Calculated properties

## 211 MAX phase Cr2AlC
AM05 results
compressional wave velocity vp: 8.54 km s⁻¹
transverse acoustic velocity: 5.18 km s⁻¹
Debye temperature θD: 772 K
measured: longitudinal speed of sound 7550 m/s (211 MAX phase), transverse speed of sound 4770 m/s (211 MAX phase), Debye temperature 673 K (polycrystal, calorimetric, low-temperature heat capacity)